CuZn5 in P-62m | r2SCAN+rVV10 | magnetization M 0.00 μB/atom
In2F3 in C2/m | r²SCAN | mass density 5.29 g/cc | energy above the convex hull of competing phases 1 meV atom⁻¹ | cohesive energy 3.73 eV/atom
AgPtPS2 in P21/c, element: S | BSE on r2SCAN | BSE core-exciton binding energy of the first S K-edge peak 0.1 eV | linear dichroism at the S 1s absorption edge 0.26 Mb
Cu2SiSe3 in Cc | r2SCAN+D4 | mass density 5.32 g/cc | energy above the convex hull of competing phases 17 meV atom⁻¹ [measured: density 5.237 g/cm³ (β, monoclinic, X-ray density)]
Ca2PCl in R-3m | r²SCAN | volume per atom 25.4 Å³/atom
rock-salt CaO in Fm-3m | r²SCAN | volume per atom 13.8 Å³/atom [measured: volume 13.94 Å³/atom (298 K, diffraction)]
Rb2Zn5As4 in Cmcm | r2SCAN+rVV10 | a-axis lattice thermal conductivity at room temperature (r2SCAN, phonon BTE) 1.88 W/m-K | κL along b at room temperature (r2SCAN, phonon BTE) 1.33 W/m-K | κL along c at room temperature (r2SCAN-BTE) 1.86 W/m-K | phonon mean free path at which the normalized cumulative κL reaches 0.5 (BTE with r2SCAN, T = 300 K) 27.7 nm | isotopically pure average lattice thermal conductivity at room temperature (r2SCAN, BTE) 1.70 W/m-K | fractional four-phonon contribution to the inverse lifetime of heat-carrying phonons at room temperature from Boltzmann transport theory at the r2SCAN level 6.8 %
K6PbSe4 in P63mc | r2SCAN+rVV10 | lowest optical phonon frequency at Γ 35 cm⁻¹ | frequency of the highest phonon mode 188 cm⁻¹
Ca2MnZn2As2O2 in I4/mmm | PBEsol | maximum spin polarization of the phonon-limited current over all directions 0.00 % | unsigned mean current spin polarisation with phonon scattering alone 0.00 % | lowest principal resistivity ρ_min at room temperature (phonon scattering only) 113.38 μΩ·cm
Li2CaBr4 in C2/m | r²SCAN | incompressibility 15 GPa
Zn2ZrO4(1 0 0) surface in C2/m | r²SCAN | IP 6.30 eV
La4Si2I3 in P-3m1 | r2SCAN+rVV10 | incompressibility 30 GPa